DFT results

Within LDA, monoclinic In₃Ga₄AlAs₈ [Pm] ((010) biaxial strain, ε = +1%) is found to have a mean atomic volume of 25 A^3/atom.

tetragonal ordered Fe₃Ga₀.₅Al₀.₅ [P4/mmm] was studied in r2SCAN+SOC, where its total magnetic moment per atom equals 1.8 Bohr magnetons per atom.

Within PET-OMat-S (machine-learned potential), trigonal SnTi₃C₂Se₂ [P3m1] is found to have a softest optical mode frequency at q = 0 (negative if unstable) of 31.89 cm⁻¹.

monoclinic In₅BP₆ [C2/m] was studied in AM05, where its DOS near EF (about ±0.4 eV) equals 0.340 states/eV per atom.

Within PBEsol, hexagonal Mo₃GaC₂ [P6₃/mmc] is found to have a DOS near EF (about ±0.4 eV) of 0.658 states/eV per atom.

Experimentally, InAgSe2 (I-42d) has a transverse speed of sound of 1.51 km/s (by ultrasonic resonance interference, on a polycrystal). Experimentally, InAgSe2 (chalcopyrite, I-42d) has a Debye temperature of 138 K (single crystal). Experimentally, InAgSe2 (tetragonal chalcopyrite, I-42d) has a longitudinal speed of sound of 3.296 km/s (ceramic, ultrasonic resonance interference). InAgSe2 [P-421m] was studied in PET-OMat-S+D3(BJ) (machine-learned potential), where its elastic constant C44 equals 11.37 GPa, its polycrystalline Poisson's ratio ν (Hill average) equals 0.365, its polycrystalline P-wave velocity equals 3.264 km s⁻¹, its transverse acoustic velocity vT in polycrystalline form equals 1.503 km s⁻¹ and its Debye temperature from elastic constants equals 176.8 K.

Experiment gives unstrained Sr0.5Ba0.5Nb2O6 (tetragonal tungsten bronze, P4bm) a band gap of 3.26 eV (ceramic, spectroscopic ellipsometry). Within PBEsol, monoclinic BaSrNb₄O₁₂ [P2/m] ((100) biaxial strain, ε = -1.2%) is found to have a calculated energy band gap of 2.7 eV.

Within r²SCAN, monoclinic Mg₂Pb₂Zn₃S₇ [Cm] (lattice parameters set to Mg₂Cd₂Zn₃S₇ values) is found to have a me* of 0.99 mₑ.

Within HSE06+D3, monoclinic benzene (C6H6) [P21/c] (-1.5% biaxial strain in the (001) plane) is found to have a calculated minimum direct energy gap of 5.482 eV, a strain energy of 0.334 meV per atom and a mean biaxial stress (tension positive) of -0.186 GPa.

Within r²SCAN, Hf2MnNi2 [Immm] is found to have a mean atomic volume of 16 A^3/atom.

Within HSE06, hexagonal LaPd₄Zn [P-6m2] is found to have a DOS near EF (about ±0.2 eV) of 0.249 states/eV per atom.

Within r²SCAN, tetragonal GeSiC [I-4m2] ((001)-plane biaxial strain: +3%, cell clamped out of plane) is found to have a mean biaxial stress (tension positive) of 8.848 GPa.